Simulation summary

Calculations on 1T-ZrS2 (P-3m1) with r²SCANh (remark: without LO-TO splitting) yield a highest Γ-point phonon frequency of 334 cm-1. When it is measured, the highest zone-centre phonon is 332.7 cm⁻¹ (1T trigonal (phase I), powder, Raman scattering).

With B3LYP, we obtain for rocksalt NaF (remark: without LO-TO splitting) a highest Γ-point phonon frequency of 238 cm-1. In experiments on it, the highest zone-centre phonon is 250.5 cm⁻¹.